DFT results

We ran PBEsol on TiTe2 (titanium ditelluride) (Fd-3m) and found that its volume is 26.2 Å³ per atom. Experimentally, TiTe2 (P-3m1) has a volume of 26.76 Å³/atom (diffraction).
When MnRuP2 (P21/m) (-4.5% biaxial strain in the (100) plane) is calculated with PBEsol, the volume is 11.5 Å³ per atom.
We ran SevenNet-0 (machine-learned potential) on stage-1 rubidium graphite (at 4 GPa) and found that its volume is 12.7 Å³ per atom.
When Sr2HfSnO6 (P4/mmm) (at 5 GPa) is calculated with BLYP, the volume is 14.0 Å³ per atom.
We ran PBE on cubic perovskite CaHfO3 (Pm-3m) and found that its volume is 13.8 Å³ per atom.
When NiRu (Pm-3m) (at 1.5 GPa) is calculated with PBE, the volume is 12.3 Å³ per atom.
When ZrMoN2 (C2/m) is calculated with PBEsol, the volume is 11.0 Å³ per atom.
We ran PET-OMAD-S (machine-learned potential) on Ti2AgAl5 (P2) and found that its volume is 16.1 Å³ per atom.
When NbNiSi4 (F222) is calculated with PBE, the volume is 13.9 Å³ per atom.
When HfSn2SiO8 (C2/m) is calculated with PBE, the volume is 11.4 Å³ per atom.
We ran PBE+D3 on ZnSnN2 (zinc tin nitride) (R3m) and found that its volume is 14.1 Å³ per atom.
When Cr6BC3 (Amm2) is calculated with PBE, the volume is 9.1 Å³ per atom.
We ran PET-OMat-S (machine-learned potential) on TiNbRh4Al2 (Pmm2) and found that its volume is 14.9 Å³ per atom.
We ran MACE-MPA-0 (machine-learned potential) on SnGeTi2O8 (Pmmm) (+1.6% uniaxial strain along [001]) and found that its volume is 11.1 Å³ per atom.
We ran PET-OMat-S (machine-learned potential) on AgScF4 (P4/mmm) and found that its volume is 17.8 Å³ per atom.
When V2NbMoO8 (Cmmm) (+1% biaxial strain in the (100) plane) is calculated with PET-OMat-S (machine-learned potential) (remark: doubtful: it relaxed to a cell whose proportions differ from the given one's by over 8%), the volume is 11.6 Å³ per atom.
We ran PET-OMAD-S+D3(BJ) (machine-learned potential) on orthorhombic potassium niobate and found that its volume is 12.6 Å³ per atom. Experimentally, it has a volume of 12.94 Å³/atom (diffraction).
When IrPtSi2 (Pmm2) is calculated with PBE, the volume is 14.3 Å³ per atom.
When Bi2RuFeO6 (R3) (+0.5% biaxial strain in the (0001) plane) is calculated with MACE-MPA-0 (machine-learned potential), the volume is 13.1 Å³ per atom.
When CsCu2Br3 (Cmcm) is calculated with LDA, the volume is 26.4 Å³ per atom. Experiment gives CsCu2Br3 (Cmcm) a volume of 29.52 Å³/atom (diffraction).
When Hf2ZrTiO8 (P-4m2) (at 1.5 GPa) is calculated with AM05+U, the volume is 10.6 Å³ per atom.
When TlInSe3 (R3m) is calculated with PBE+D3(BJ), the volume is 25.0 Å³ per atom.
We ran PBE on Cu3Cl2Br (Immm) and found that its volume is 17.9 Å³ per atom.
We ran PBEsol on MgZnCd2F8 (Immm) and found that its volume is 13.3 Å³ per atom.